Simulation summary

With SevenNet-l3i5 (machine-learned potential), we obtain for Li$_{6}$AsO$_{5}$Cl [F$\bar{4}$3m] an atomic volume of 11.9 Å3/atom.
Calculations on Ga$_{4}$P$_{2}$AsSb [Amm2] with PET-OMat-S (machine-learned potential) yield a G$_{Hill}$ of 38.25 GPa, an isotropic Young's modulus in the Voigt–Reuss–Hill (VRH) scheme of 94.44 GPa, a Poisson's ratio (Hill) of 0.235, a H$_{V}$ (empirical estimate) of 5.775 GPa, a v$_{L}$ (polycrystal) of 4.849 km/s and a transverse elastic wave velocity in the polycrystal of 2.855 km/s.
With DFT (PBE), we obtain for In$_{2}$AlP$_{2}$Sb [P3m1] a D(E) averaged from about 0.2 eV below to about 0.2 eV above E$_{F}$ of 0.049 states/eV per atom.
With rev-vdW-DF2, we obtain for AlP [P63/mmc] a lowest optical phonon frequency at Γ (imaginary shown as negative) of -124.6 cm^-1.
Calculations on Hf2Li [I4/mmm] with MACE-MPA-0 (machine-learned potential) (remark: doubtful: it relaxed to a cell whose proportions differ from the given one's by over 8%) yield a C$_{44}$ of 29.32 GPa, a Poisson's ratio (Hill) of 0.199, a v$_{L}$ (polycrystal) of 2.829 km/s, a transverse elastic wave velocity in the polycrystal of 1.735 km/s and a Debye temperature from elastic constants of 203.6 K.
Calculations on Ba$_{2}$ZrTiO$_{6}$ [P4/mmm] with GLLB-SC yield an electron effective mass m* of 0.83 m_0.
Experimentally, Pt3Fe (Pm-3m) has a volume of 14.42 Å³/atom (diffraction). With DFT-LDA, we obtain for L12 Pt$_{3}$Fe [Pm$\bar{3}$m] (remark: not the ground state) an atomic volume of 14.0 Å3/atom.
Calculations on InBi [P4/nmm] (+1.5% biaxial strain in the (001) plane, other dimensions held) with DFT (PBE) (remark: doubtful: the k-mesh, or the interpolation on it, may be too coarse) yield an average Fermi velocity of 5.914 10⁵ m/s.
In the lab, unstrained MgMn6Sn6 (P6/mmm) shows a = 5.517, c = 9.032 Å (powder, X-ray diffraction). Calculations on MgMn$_{6}$Sn$_{6}$ [P6/mmm] (ε$_{biax}$ = +2% in the (0001) plane) with DFT (PBEsol) yield a lattice parameter a of 5.470 Å, a lattice parameter c of 8.707 Å, a crystallographic density D$_{x}$ of 7.848 g/cm^3, a mean NN distance of 2.716 Å, a shortest bond length from Mn to its first coordination sphere of 2.683 Å and a longest Mn bond length in the first coordination shell of 2.813 Å.
Calculations on BaAl$_{2}$HfO$_{6}$ [R32] with r2SCAN+rVV10 yield an atomic volume of 10.7 Å3/atom.
Calculations on TaNbRu5Co [Immm] (+3% uniaxial strain along [100], other dimensions held) with DFT (PBE) yield a D(E) averaged from about 0.2 eV below to about 0.2 eV above E$_{F}$ of 1.218 states/eV per atom, an energy difference ΔE with respect to the unstrained lattice of 17.11 meV per atom and an applied uniaxial stress (σ > 0 for tension) of 12.11 GPa.
In the lab, SiC (P63mc) shows a volume of 10.36 Å³/atom (6-layer polytype, diffraction). Calculations on 6H-silicon carbide (initial structure: P63mc, variant 2) with PET-OMAD-S (machine-learned potential) yield an atomic volume of 10.3 Å3/atom.